According to optB86b-vdW, trigonal magnesium bismuthide has a unit-cell edge length a of 4.672 Å and a unit-cell parameter c of 7.408 Å. Experiment gives Mg3Bi2 (P-3m1) a = 4.666, c = 7.401 Å (D5_2 (La2O3 type)).

At the BLYP level, PdPb₂ (I4/mcm) shows a longitudinal velocity of sound of 2.39 km/s, a transverse sound velocity of 0.880 km/s and a Debye temperature of 97.6 K. Measurements on it find a Debye temperature of 147 K (single crystal, calorimetric, normal-state low-temperature specific heat).